## Pt2CuB (space group P63/mmc)
r2SCAN results
ρ_calc: 15.21 g/cm^3
energy above the convex hull of competing phases: 109 meV atom⁻¹
cohesive energy per atom: 5.49 eV per atom
total DOS at the Fermi energy: 0.48 per eV per atom

## InHf₂GeTe₂ (space group P6₃/mmc, #194)
r2SCAN+rVV10 results
V/N: 28.0 Å3/atom

## NaLiCaZrF₈ (space group C2, #5)
a hybrid's calculation of manganese's light (HSE06 ΔSCF on r2SCAN+U's structure, scaled to measurement) results
Mn²⁺ emission energy: 2.4 eV

## Rb2Y3BO4N2 (space group R-3m)
r2SCAN0 results
theoretical electronic band gap: 5.04 eV

## PbSi3C4 (space group P-43m)
r2SCAN results
E_f: 0.30 eV per atom

## Pd₄Te (space group P-42₁c, #114)
LDA results
net magnetization: 0.00 μB/atom

## (010)-oriented Ho₂Pt surface (space group Pnma, #62)
PBEsol results
work function φ: 3.26 eV

## eta-AuSn4 (space group Ccce), (010) surface
r2SCAN results
remark: on (010), nearest to Sn
DFT-r2SCAN energy of side-by-side CO₂ dissociation products: 0.86 eV

## RhPdZnBi (space group Cmcm, #63)
PBEsol results
bulk modulus B0: 142 GPa

## (0001)-oriented Sn₄SbTe₂ surface (space group R-3m, #166)
learned potential, on a structure that it relaxed and DFT didn't results
machine-learning force field (MLFF) adsorption energy ΔE_ads of O at a geometry relaxed only with the MLFF: 1.75 eV
MLIP adsorption energy of H₂O at the MLIP-relaxed geometry, without DFT relaxation: -0.14 eV
MLIP adsorption energy of O relative to that of H₂O (MLIP-relaxed structure, no DFT relaxation): 1.89 eV

## Lu₂Be₁₇ (space group R-3m, #166)
r2SCAN results
ρ_calc: 4.49 g/cm^3
energy above the convex hull of competing phases: 14 meV atom⁻¹
cohesive energy per atom: 4.03 eV per atom
total DOS at the Fermi energy: 0.18 per eV per atom

## TlNiO₃ (space group Pnma, #62)
r2SCAN results
ρ_calc: 9.72 g/cm^3
energy above the convex hull of competing phases: 33 meV atom⁻¹
cohesive energy per atom: 3.92 eV per atom
total DOS at the Fermi energy: 0.12 per eV per atom

## Ti(HPO4)2·H2O (space group P21/c)
r2SCAN+rVV10 results
ρ_calc: 2.72 g/cm^3
energy above the convex hull of competing phases: -15 meV atom⁻¹
cohesive energy per atom: 5.06 eV per atom
experiment: density 2.61 g/cm³ (α)

## (331)-oriented LiScRuTe surface (space group F-43m, #216)
r2SCAN results
remark: may be polar
surface energy: 1.02 J m-2

## MgGe₃O₇ (space group P-1, #2)
HSE06 results
theoretical electronic band gap: 3.99 eV

## SrLaPrCo₂ThO₈ (space group P4mm, #99)
HSE06 results
V/N: 14.1 Å3/atom